Calculated properties

HSE06+D3 gives BaVS3 (space group Cmc21) a volume of 21.5 Å³ per atom. Experimentally, it has a volume of 21.73 Å³/atom (diffraction).
r2SCAN+U+rVV10 predicts that Fe2Cs7Cl11 (space group #12) has a volume of 31.0 Å³ per atom.
r2SCAN+rVV10 predicts that NaB6 (space group #221) has a volume of 10.2 Å³ per atom.
r2SCAN+U predicts that BaFeSiO4 (space group P21) has a volume of 15.2 Å³ per atom.